HSE06 run on CSi7 (space group R3) finished: calculated energy band gap = 0.00 eV
HSE06 run on Cs2MgI4 (space group I4/mmm) finished: calculated energy band gap = 3.50 eV
HSE06 run on tetragonal CdZnTe2 (space group P-4m2) finished: calculated energy band gap = 1.75 eV
GGA-PBEsol run on orthorhombic LaTaO4 (space group Cmc21), [010] axis strained by +2%, remaining dimensions unchanged finished: calculated energy band gap = 3.44 eV
LDA run on rhombohedral ZnHfO3 (space group R3c) finished: calculated energy band gap = 3.88 eV
HSE06 run on orthorhombic Ir3PtAl4 (space group Pmmm) finished: calculated energy band gap = 0.00 eV
r²SCAN run on L12 Pt3Ag (space group Pm-3m), -1.6% uniaxial strain along [001] finished: calculated energy band gap = 0.00 eV
DD-r²SCANH+SOC run on monoclinic Rh2SbAsSe2 (space group P21) finished: calculated energy band gap = 0.91 eV
HSE06 run on rhombohedral Nb2AsP (space group R3m) finished: calculated energy band gap = 0.00 eV
HSE06 run on GaAl3N4 (space group R3m), at 8 GPa finished: calculated energy band gap = 4.18 eV [experiment: Al0.75Ga0.25N (alloy, wurtzite, P63mc): band gap 5.25 eV (film, 300 K, deep-UV photoluminescence)]
vdW-DF-cx run on CuC2NH2Br (space group P-1), -2.4% biaxial strain in the (010) plane finished: calculated energy band gap = 0.85 eV
HSE06 run on rhombohedral Cd3Hg2Te5 (space group R3m) finished: calculated energy band gap = 0.63 eV
GGA-PBEsol run on Sr2Ru4Ge2AsP (space group Amm2), +1% biaxial strain in the (100) plane finished: calculated energy band gap = 0.00 eV
HSE06 run on KGaGeBrCl5 (space group P1) finished: calculated energy band gap = 3.75 eV
revM11 run on orthorhombic AgInSTe (space group I212121) finished: calculated energy band gap = 5.35 eV
rSCAN run on rhombohedral Zr2SnN (space group R-3m) finished: calculated energy band gap = 0.00 eV
r²SCAN+SOC run on monoclinic Sr2ZnNAs (space group P21/m) finished: calculated energy band gap = 1.09 eV
HSE06+D3(BJ) run on hexagonal HfTe2 (space group P63mc), pressure: 3 GPa finished: calculated energy band gap = 0.00 eV
LDA run on tetragonal CaScPt2Al (space group I-4m2) finished: calculated energy band gap = 0.00 eV
optB88-vdW run on orthorhombic Cu2VTe2S2 (space group Cmm2) finished: calculated energy band gap = 0.00 eV
TPSS run on Ti8CN (space group Fm-3m) finished: calculated energy band gap = 0.00 eV
LDA run on monoclinic YAgSe2 (space group C2/m), +0.5% (010) biaxial strain finished: calculated energy band gap = 1.46 eV
HSE06 run on monoclinic La6As3P (space group Cm), +1% strain applied along the [100] axis finished: calculated energy band gap = 0.00 eV
r²SCAN+D3(BJ) run on tetragonal BaIr2BAs (space group I4mm) finished: calculated energy band gap = 0.00 eV
GGA-PBEsol run on orthorhombic In4BP4Bi (space group Imm2) finished: calculated energy band gap = 0.00 eV
GGA-PBEsol run on orthorhombic Ca2EuLa3Zn3In3 (space group Imm2) finished: calculated energy band gap = 0.00 eV
HSE06 run on tetragonal Ba5Mg (space group P4/mmm) finished: calculated energy band gap = 0.00 eV
r²SCAN run on hexagonal Ti4AlAsN2 (space group P-6m2) finished: calculated energy band gap = 0.00 eV
r²SCAN run on rhombohedral Ba3Mg3AsN2H3 (space group R3) finished: calculated energy band gap = 1.65 eV
HSEsol run on trigonal TiTa2Si2C5 (space group P3m1) finished: calculated energy band gap = 0.00 eV
HSE06 run on cubic Pd7Cd (space group Fm-3m) finished: calculated energy band gap = 0.00 eV
r²SCAN run on orthorhombic La2HfZrGe2 (space group Immm) finished: calculated energy band gap = 0.00 eV